{"compound": "Cd2P2O7", "space_group": "P-1", "system": "neutral O vacancy (site 1 of 7), 44-atom cell", "method": "HSE12s+SOC", "theoretical max. energy gap near EF [eV]": 4.121, "theoretical E_gap (HOMO-LUMO) [eV]": 4.121}
{"compound": "tetragonal Ga₃Fe", "space_group": "P4₂/mnm", "system": "Sc at the Ga position (2-fold site), 1-in-24 replacement", "method": "hybrid DFT (HSE06)", "theoretical max. energy gap near EF [eV]": 0.534, "theoretical E_gap (HOMO-LUMO) [eV]": 0.534}
{"compound": "B4 MgSe", "system": "Ir at the Mg position, dopant: Ir, 4.17%", "method": "hybrid DFT (HSE06)", "theoretical max. energy gap near EF [eV]": 2.201, "theoretical E_gap (HOMO-LUMO) [eV]": 2.201, "M_tot per cell [μ_B]": 3, "highest spin magnetic moment among all atomic sites [μ_B]": 1.803, "measured": "undoped MgSe (zinc blende, F-43m): band gap = 4.05 eV (300 K)"}
{"compound": "monoclinic PbTiSr₂O₆", "space_group": "P2₁/c", "system": "neutral O-site vacancy (site 3 of 3), periodic cell with 40 atoms", "method": "DD-RSH-CAM", "theoretical max. energy gap near EF [eV]": 3.210, "theoretical E_gap (HOMO-LUMO) [eV]": 3.210}
{"compound": "orthorhombic In₆P₂AsSb₃", "space_group": "Pmm2", "method": "hybrid DFT (HSE06)", "theoretical max. energy gap near EF [eV]": 0.304, "theoretical E_gap (HOMO-LUMO) [eV]": 0.304}
{"compound": "AlPSiS", "system": "freestanding sheet", "method": "r2SCAN+D4", "theoretical max. energy gap near EF [eV]": 2.212, "theoretical E_gap (HOMO-LUMO) [eV]": 2.212}
{"compound": "WMoS2Se2", "space_group": "Pmm2", "system": "F substituting for S (next to 1 Mo and 2 W), 1 in 8", "method": "sX-LDA", "theoretical max. energy gap near EF [eV]": 0.785, "theoretical E_gap (HOMO-LUMO) [eV]": 0.785, "M_tot per cell [μ_B]": 1, "highest spin magnetic moment among all atomic sites [μ_B]": 1.124, "measured": "WMoS2Se2 (alloy, P63/mmc): optical gap = 1.74 eV (nanostructure, UV-Vis absorbance)"}
{"compound": "In6AlP2As5", "space_group": "R3m", "system": "Si substituting for As (site 5 of 5), 6.67% Si", "method": "hybrid DFT (HSE06)", "theoretical max. energy gap near EF [eV]": 0.777, "theoretical E_gap (HOMO-LUMO) [eV]": 0.000}
{"compound": "triclinic Au₂SeCl₂", "space_group": "P-1", "system": "Bi at the Se position, dopant: Bi, 16.7%", "method": "r2SCAN+D3(BJ)", "theoretical max. energy gap near EF [eV]": 0.314, "theoretical E_gap (HOMO-LUMO) [eV]": 0.000}
{"compound": "6H-Ta₂Ba₄O₉", "space_group": "P6₃/m", "system": "Sr at the Ta position, 1-in-4 replacement", "method": "DFT (r2SCAN)", "theoretical max. energy gap near EF [eV]": 1.724, "theoretical E_gap (HOMO-LUMO) [eV]": 0.601}
{"compound": "orthorhombic SnPtS", "space_group": "Pca2₁", "method": "DFT-PBEsol", "theoretical max. energy gap near EF [eV]": 0.519, "theoretical E_gap (HOMO-LUMO) [eV]": 0.519}
{"compound": "triclinic SnZnAg₂S₃Te", "space_group": "P1", "system": "Bi at the Te position, 1-in-5 replacement", "method": "r2SCAN+rVV10", "theoretical max. energy gap near EF [eV]": 0.225, "theoretical E_gap (HOMO-LUMO) [eV]": 0.087}